[PBE] BaSrHfTiO6 (Pmm2): average volume per atom = 13.8 Å^3/atom
[PET-OMat-S (machine-learned potential)] zinc-blende indium(III) nitride: average volume per atom = 16.1 Å^3/atom; vs measured: InN (P63mc): volume = 15.39 Å³/atom (diffraction)
[SevenNet-0 (machine-learned potential)] MgAg2SiTe4 (Aem2): average volume per atom = 32.3 Å^3/atom
[PBE] IrRu3 (R-3m): average volume per atom = 14.0 Å^3/atom